| Crystal | Symmetry | System | experiment | Theory | Volume [Å³ per atom] |
|---|---|---|---|---|---|
| BC8 Si | - | uniaxial [001] strain of +1.2% | unstrained Si (Ia-3): volume 18.26 Å³/atom (diffraction) | DFT (LDA) | 17.8 |
| LiMgIr$_4$Sn$_4$ | Pmm2 | - | - | PET-MAD-S 1.6 (machine-learned potential) | 18.5 |
| SiC$_2$N$_4$ | Pn-3m | ε$_{biax}$ = +3% in the (001) plane | - | DFT (PBEsol) | 21.0 |
| CsSbSeTe | R3m | - | - | PET-OMAD-S (machine-learned potential) | 34.9 |